First-principles data

Task: estimate the HSE result for RbCuC2 (P42/mmc).
Answer: calculated band-gap energy 3.28 eV

Q: What does GGA-PBEsol give for BaSrRuNbO6 (F-43m, #216) ((1,1) superlattice)?
A: The enthalpy of formation is -2.56 eV atom⁻¹.

Task: estimate the WC result for FeCoPt2Ni2 (P-6m2, #187) ((1,1) superlattice) (remark: doubtful: it includes the strain energy of another functional's geometry).
Answer: enthalpy of formation -0.05 eV atom⁻¹

Task: estimate the r²SCAN result for Mo6AlPt (Pm-3, #200) ((1,1) superlattice).
Answer: ρ_calc 10.78 g/cm³, mean distance to the closest neighbouring atom 2.526 Å, lattice parameter a 4.972 Å, average distance d_avg from Al to the 12 nearest atoms 2.770 Å and average distance d_avg from Pt to the 12 nearest atoms 2.790 Å

Task: estimate the SOGGA result for FeCo4Pd3 (I4/mmm).
Answer: average volume per atom 12.1 Å^3/atom

Q: What does BLYP give for CoIr2PdSi2Ge2 (Pm, #6) ((1,1) superlattice)?
A: The average DOS within approximately ±0.4 eV of the Fermi level is 0.339 states/eV per atom.

Task: estimate the PBEsol+SOC result for Li2MnBr4 (Cmmm, #65).
Answer: magnetic moment 0.71 Bohr magnetons per atom

Q: What does r²SCAN give for LaYAu2O4 (P-3m1, #164) ((1,1) superlattice)?
A: The average volume per atom is 18.0 Å^3/atom.

Q: What does GGA-PBEsol give for scandium monoselenide (ScSe) (P63/mmc, #194)?
A: The average volume per atom is 19.6 Å^3/atom.
As measured, ScSe (Fm-3m) has a volume of 20.09 Å³/atom (diffraction).

Task: estimate the GGA-PBEsol result for anatase-type tin dioxide.
Answer: calculated band-gap energy 1.49 eV
Measurements on SnO2 (P42/mnm) find a band gap of 3.5 eV (approximate).

Task: estimate the HSE06+D3 result for a 2D slab of silicon phosphide (SiP).
Answer: calculated smallest valence-to-conduction band gap at the same k-point 3.058 eV

Q: What does GGA-PBEsol give for Au8CuAgIn2 (Pmmm, #47) ((1,1) superlattice)?
A: The average volume per atom is 17.2 Å^3/atom.

Task: estimate the GGA-PBEsol result for IrSnPb (P4/mmm, #123) ((2,2) superlattice).
Answer: enthalpy of formation -0.08 eV atom⁻¹

Task: estimate the HSE result for ordered Al0.5Ga0.5N (P3m1, #156) ((3,3) superlattice).
Answer: θD from the mean sound velocity 760.9 K

Task: estimate the r²SCAN result for Mo2NiPt (P2/m, #10) ((2,2) superlattice).
Answer: enthalpy of formation -0.14 eV atom⁻¹

Task: estimate the GGA-PBEsol result for Na2TiAlTe4 (P-3m1, #164) ((2,2) superlattice).
Answer: average volume per atom 26.1 Å^3/atom